| compound | symmetry | case | measured | functional | remark | result |
|---|---|---|---|---|---|---|
| TaNbW2C2N2 | Pmm2 | under biaxial strain of +3% in the (001) plane | - | GGA-PBEsol | - | DOS near E$_{F}$ (about ±0.2 eV) 0.093 states/eV per atom; strain energy per atom 46.38 meV atom⁻¹; average of the two in-plane principal stresses (tension taken as positive) 22.83 GPa |
| SrPbZr$_{2}$O$_{6}$ | Pmm2 | under uniaxial strain of +1.5% in the [010] direction | - | LDA | - | calculated minimum direct energy gap 3.308 eV |
| RbCu3S2 | C2/m | - | - | GGA-PBEsol | - | formation energy from the elements -0.50 eV per atom |
| rock-salt indium(III) nitride | - | under 6 GPa pressure | InN (P63mc) at ambient pressure: band gap = 0.7 eV (photoluminescence) | TPSS | doubtful: the gap is so narrow that the bands may be crossed or inverted | calculated minimum direct energy gap 0.863 eV |
| ordered Na$_{0.5}$Li$_{0.5}$CoO$_{2}$ | Pmm2 | under uniaxial strain of -2.4% in the [001] direction | - | PET-OMAD-S (machine-learned potential) | - | strain energy per atom 0.920 meV atom⁻¹; uniaxial stress (tension positive) -1.109 GPa |
| Na2MoO4 | Fd-3m | +1% uniaxial strain along [001], other dimensions held | unstrained Na2MoO4 (Fd-3m): optical gap = 4.57 eV (absorption edge from [F(R)hv]^2 plot, UV-Vis diffuse reflectance) | GGA-PBEsol | - | calculated bandgap energy 4.43 eV |
| B2 AuMg | - | - | a = 3.27 Å (cP2) | GGA-PBEsol | - | ρ$_{calc}$ 10.64 g cm⁻³; average nearest-neighbor distance 2.820 Å; cell length a 3.257 Å; average distance from the Mg site to its 8 nearest neighbors 2.820 Å |
| ilmenite-type MgGeO3 | R-3 | at 3 GPa | MgGeO3 (Pbca) at ambient pressure: optical gap = 5.68 eV (polycrystal, 295 K, diffuse reflectance) | GGA-PBE | - | calculated bandgap energy 4.16 eV |
| Fe2Co3Pd3 | P-4m2 | - | - | GGA-PBE | - | ρ$_{calc}$ 9.718 g cm⁻³; average nearest-neighbor distance 2.583 Å; cell length a 3.746 Å; lattice constant c 7.399 Å; average distance from the Pd site to its 12 nearest neighbors 2.653 Å |
| Ba$_{2}$MnFeO$_{6}$ | P4/mmm | - | - | AM05+U | - | DOS near E$_{F}$ (about ±0.2 eV) 0.356 states/eV per atom; spin polarization P close to the Fermi level 28.83 %; largest atomic spin magnetic moment 3.743 μ_B |
| ordered CsCaCl$_{2.5}$Br$_{0.5}$ | Cmmm | - | - | r²SCAN | doubtful | directional harmonic mean hole mass ⟨1/m$_{h}$*⟩⁻¹ 1.737 m0 |
| InGa$_{3}$Al$_{2}$P$_{6}$ | Cm | (100) in-plane biaxial strain of +0.8% | - | HSE06@PBE | - | calculated bandgap energy 2.13 eV |